First-principles data

compound  symmetry  case  method  remark  result  lab value
AgF2Li  R-3m  under uniaxial strain of -3% in the [1-100] direction  PBE+D3(BJ)  -  average electron effective mass 1.05 m_e  -
O6SnSr2Ti  I4/m  under uniaxial strain of +2% in the [001] direction  DFT (PBE)  -  a-axis lattice constant 5.622 Å; c 8.279 Å; density ρ 5.557 g/cm3; avg. NN distance r_NN 2.122 Å; shortest Sr–X distance (X in the first shell) 2.637 Å; longest center-to-vertex distance in the Sr coordination polyhedron 3.127 Å  -
Pb2CdSeTe2  P3m1  at 3 GPa  DFT (LDA)  -  B_0 69 GPa  -
SSe3Zr2  -  freestanding sheet  DFT (PBEsol)  -  E_vac − E_CBM 5.3 eV  -
HfLaNO2  Pmma  -  DFT (r2SCAN)  -  cell volume per atom 14 Å³ per atom  -
diamond cubic Si  Fd-3m  -  Tersoff (force field)  -  G_H 51.68 GPa; modulus of elasticity (Hill average) 131.8 GPa; single-crystal elastic constant C11 142.5 GPa; single-crystal elastic constant C12 75.39 GPa; single-crystal elastic constant C44 69.02 GPa; Hill-averaged Poisson ratio 0.275  shear modulus = 66.2 GPa, Young's modulus = 162 GPa, C11 = 165.6 GPa (cubic, single crystal), C12 = 65.23 GPa (diamond cubic, single crystal), C44 = 79.6 GPa (cubic, single crystal, 298 K), Poisson's ratio = 0.23 (substrate, approximate)
C2HfTa  P4/mmm  -  MACE-MPA-0 (machine-learned potential)  -  lowest zone-center optical phonon frequency (negative if imaginary) 140.0 1/cm  -
rock-salt AsIn  Fm-3m  -  SevenNet-0 (machine-learned potential)  -  cell volume per atom 24 Å³ per atom  AsIn (F-43m): volume = 27.79 Å³/atom (diffraction)
AlAuGa  F-43m  -  DFT (PBE)  -  a-axis lattice constant 6.106 Å; density ρ 8.570 g/cm3; avg. NN distance r_NN 2.644 Å  -
Hf3O8Ti  P2/m  (100) in-plane biaxial strain of -0.5%  DFT (PBE)  -  cell volume per atom 12 Å³ per atom  -
BaIrAgIn2  I4mm  -1% uniaxial strain along [110]  DFT (r2SCAN)  -  a-axis lattice constant 4.601 Å; c 11.95 Å; density ρ 8.753 g/cm3; avg. NN distance r_NN 2.863 Å; shortest Ba–X distance (X in the first shell) 3.475 Å; longest center-to-vertex distance in the Ba coordination polyhedron 3.866 Å  -
ilmenite-type ZnSnO3  R-3  +1.5% biaxial strain in the (0001) plane  DFT (PBE)  -  cell volume per atom 12 Å³ per atom  -
N2NbTa  P-6m2  (0001) in-plane biaxial strain of -1.5%  PET-MAD-S 1.6 (machine-learned potential)  -  E_strained − E_unstrained 10.37 meV/atom; average in-plane stress (σ_xx + σ_yy)/2 (tensile > 0) -10.63 GPa  -
Co12TaTi3  R-3m  -  DFT (LDA)  -  calculated bandgap energy 0.0 eV  -
Sb4Sn3  P63/m  -  PET-OMAD-S (machine-learned potential)  -  cell volume per atom 36 Å³ per atom  -
CsCl-type MnV  -  -  WC  -  cell volume per atom 12 Å³ per atom  volume = 12.19 Å³/atom (diffraction)
PdPt3Zn4  Pmm2  (001) in-plane biaxial strain of +2.25%, no out-of-plane cell relaxation  SevenNet-l3i5 (machine-learned potential)  -  E_strained − E_unstrained 14.61 meV/atom; average in-plane stress (σ_xx + σ_yy)/2 (tensile > 0) 6.559 GPa  -
LiMn2S4  Fd-3m  under uniaxial strain of -0.75% in the [110] direction  SevenNet-0 (machine-learned potential)  -  E_strained − E_unstrained 0.152 meV/atom; uniaxial stress (tension positive) -0.374 GPa  -
Cu2Ga2SSe3  P3m1  -  PBE+D3(BJ)  -  lowest zone-center optical phonon frequency (negative if imaginary) -32.31 1/cm  -
Co2OS  P-6m2  at 2.5 GPa  PET-OMat-S (machine-learned potential)  -  cell volume per atom 12 Å³ per atom  -
AgRu  Cmmm  -  LAK  doubtful: it includes the strain energy of another functional's geometry  E_f 0.6 eV atom⁻¹  -
Ge2Y2Te5  P-3m1  +1.5% biaxial strain in the (0001) plane  rVV10  -  E_strained − E_unstrained 3.128 meV/atom; average in-plane stress (σ_xx + σ_yy)/2 (tensile > 0) 1.020 GPa  -
face-centered cubic K  -  -  PBE+D3(BJ)  doubtful: the k-mesh, or the interpolation on it, may be too coarse  electronic DOS in a window of about ±0.2 eV centered on the Fermi energy 0.762 states/eV per atom; average v_F 8.051 10⁵ m/s  -
LiCrS2  C2/m  -0.5% uniaxial strain along [001]  DFT (PBEsol)  -  cell volume per atom 15 Å³ per atom  unstrained LiCrS2 (P-3m1): volume = 15.57 Å³/atom (diffraction)